DFT results

We ran LDA on SnSi3 (R3m) (remark: doubtful: the gap is so narrow that the bands may be crossed or inverted) and found that its calculated smallest direct gap is 0.196 eV.

We ran PBE+D3(BJ) on ZrGeTe (P4/nmm) and found that its shear modulus (Hill average) is 64.99 GPa, its Young's modulus (Hill average) is 159.8 GPa, its elastic constant C11 is 168.1 GPa, its elastic constant C12 is 68.61 GPa, its elastic constant C13 is 70.70 GPa and its elastic constant C33 is 133.4 GPa.

When Ta2O5 (Pbam) is calculated with r2SCAN+rVV10 (remark: doubtful: it includes the strain energy of another functional's geometry), the energy of formation is -3.0 eV per atom. In the lab, Ta2O5 (phase not stated) shows a formation enthalpy of -2047 kJ/mol (298 K).

We ran revPBE on CdS (P63/mmc) and found that its bulk modulus is 69 GPa. Experimentally, CdS (hexagonal, P63mc) has a bulk modulus of 61.4 GPa (single crystal, 293 K, Reuss value from single-crystal elastic constants).

When a 2D sheet of BiSb3Te6 is calculated with PBEsol+D3(BJ), the electron affinity is 4.3 eV.

We ran PBE on Co2Pt3PdNi2 intermetallic (Pmm2) and found that its lattice constant a is 3.745 Å, its lattice constant b is 3.820 Å, its lattice constant c is 7.503 Å, its density is 14.34 g/cm³, its mean distance to the nearest neighbour is 2.606 Å and its shortest distance from Pd to its first shell of neighbours is 2.630 Å.

When BaSr2Sn3O9 (P4/mmm) (+0.8% uniaxial strain along [110]) is calculated with r²SCAN, the mean transverse strain is -0.194 %.

When ordered Cd0.5Hg0.5S0.5Te0.5 (P3m1) (-1.5% biaxial strain parallel to (0001)) is calculated with Stillinger-Weber (force field), the energy relative to the unstrained cell is 3.683 meV/atom and the mean in-plane stress, positive in tension is -1.350 GPa.

When MnFeCoSn intermetallic (F-43m) is calculated with PBEsol, the volume is 13 Å³ per atom.

When HfNbTi2O8 (Cmm2) is calculated with PET-OMat-S (machine-learned potential), the volume is 12 Å³ per atom.

We ran PBEsol on YScTaNbO8 (P2) (uniaxial ε_[001] = -3.6%, ε_⊥ = 0) and found that its mean electron mass is 2.29 electron masses.

When HfAlN (hafnium aluminum nitride) (Pmn21) is calculated with PBE, the calculated band gap is 0.0 eV.

We ran CHGNet 0.3.0 (machine-learned potential) on cubic MnTi2O4 (uniaxially strained by +1% along [110]) and found that its energy relative to the unstrained cell is 0.078 meV/atom and its uniaxial stress, positive in tension is 0.354 GPa.

We ran PET-MAD-S 1.6 (machine-learned potential) on molybdenum phosphide (P63/mmc) (input structure in space group P63/mmc) and found that its volume is 14 Å³ per atom. In experiments on MoP (P-6m2), the volume is 14.35 Å³/atom (diffraction).

When ordered Ge2.5Si0.5N4 (Pm) (uniaxial ε_[001] = +2%, ε_⊥ = 0) is calculated with HSE06@PBE, the calculated smallest direct gap is 3.448 eV.

We ran GFN1-xTB (tight binding) on ordered WS1.75Se0.25 (P3m1) (+1% biaxial strain parallel to (0001)) and found that its calculated smallest direct gap is 1.338 eV.